First-principles data

Formula	Symmetry	Case	measured	Theory	Remark	Result
NaInTe$_2$ (101) surface	I4/mcm	10.8 Å film	-	PBE0@PBE	-	theoretical band gap 2.24 eV
GeP	C2/m	-	-	PBE+D3	-	electron effective mass 0.25 m_e
Mg$_4$H$_7$F	Amm2	Ag at the Mg position (site 1 of 3), 1 in 8	-	GGA-PBEsol	-	lattice constant a 5.927 Å; lattice constant b 6.415 Å; lattice constant c 6.618 Å; mean distance from the doped site to its 6 nearest neighbours 1.926 Å; change in volume per atom 2.779 %
SnGe5N8	F-43m	neutral Ge-on-N antisite (next to 3 Ge and 1 Sn), 28-atom cell, from the pure elements	-	MACE-MPA-0 (machine-learned potential)	-	formation energy 5.71 eV
Ta$_2$NbW$_3$	Pm	-	-	DFT-LDA	-	volume 16.2 Å³/atom
Na3As-type trisodium antimonide	-	Ca at the Na position (11-fold site), 1 in 18	-	GGA-PBE	-	lattice constant a 5.385 Å; lattice constant c 9.668 Å; mean distance from the doped site to its 11 nearest neighbours 3.467 Å; change in volume per atom 2.111 %
YMn6Sn4Ge2	P6/mmm	-	ordered moment = 2.19 μB (hexagonal, Ge on 2c, single crystal, for Mn, 1.5 K, single-crystal neutron diffraction)	GGA-PBEsol	-	density of states within about 0.4 eV of the Fermi level 0.583 states/eV per atom; spin polarisation near the Fermi level -10.04 %; largest spin moment on one atom 2.147 μB
Zr$_2$SnPtS$_8$	C2/m	-	-	GFN1-xTB (tight binding)	doubtful: it relaxed to a cell whose proportions differ from the given one's by over 8%	hole mass (harmonic mean over directions) 0.962 m_e